Calculated properties

r²SCAN+rVV10 run on ZrGa2Ge [I4/mmm] finished: heat of formation = -0.45 eV per atom
r2SCAN meta-GGA run on Ni3In [I4/mmm] finished: heat of formation = -0.02 eV per atom [experiment: Ni3In (P63/mmc): formation enthalpy -47.1 kJ/mol (at 298 K)]
DFT (PBEsol) run on CsKRb2Mg4Bi4 [I4mm] finished: heat of formation = -0.50 eV per atom
SCAN+rVV10 run on Cd5MgS4Se2 [P-3m1] (remark: doubtful: it includes the strain energy of another functional's geometry) finished: heat of formation = -0.83 eV per atom